With PET-OMat-S (machine-learned potential), we obtain for C14 Laves phase Fe2Ti in P6_3/mmc a volume of 12.7 Å³ per atom. Experimentally, it has a volume of 13.00 Å³/atom (diffraction). Calculations on OsRe3Eu2 in P6_3/mmc with PBE+U yield a volume of 19.2 Å³ per atom. With DFT (PBEsol), we obtain for Zn2MgO3 in Cm (Cm order with 39% unlike pairs) a volume of 11.8 Å³ per atom. Calculations on zinc-blende GaAs in F-43m with LAK yield a volume of 23.8 Å³ per atom. In experiments on it, the volume is 22.59 Å³/atom (diffraction). With r2SCAN meta-GGA, we obtain for niccolite (NiAs) a volume of 14.1 Å³ per atom. In experiments on NiAs (P63/mmc), the volume is 14.07 Å³/atom (diffraction). With EAM (force field), we obtain for PtCo6Fe in P4/mmm (+1.5% biaxial strain in the (110) plane) a volume of 11.7 Å³ per atom. Calculations on Ti3ZrGe4Si4 in C2 (-0.5% uniaxial strain along [001]) with r2SCAN meta-GGA yield a volume of 15.5 Å³ per atom. With MACE-MPA-0 (machine-learned potential), we obtain for Cd2ZnBaO4 in P4/mmm a volume of 15.6 Å³ per atom. With DFT (PBEsol), we obtain for GaBaLiP2 in I-4m2 (-2% uniaxial strain along [001]) a volume of 20.4 Å³ per atom. With r2SCAN meta-GGA, we obtain for AuCoNbY in Amm2 (-1.5% uniaxial strain along [001]) a volume of 18.7 Å³ per atom. With DFT (PBEsol), we obtain for NaLiClI in P4/mmm a volume of 24.7 Å³ per atom. With DFT (PBE), we obtain for W2Ta in I4/mmm a volume of 16.7 Å³ per atom. Calculations on Ga2NiTa in I4/mmm with rev-vdW-DF2 yield a volume of 14.7 Å³ per atom. With DFT (PBEsol), we obtain for Nb2MoCN2 in P3m1 a volume of 10.5 Å³ per atom. Calculations on PbCdCs2I6 in Fm-3m with DFT (PBEsol) yield a volume of 44.6 Å³ per atom. With DFT (PBEsol), we obtain for Ga2Al3N3As2 in Cm a volume of 14.6 Å³ per atom.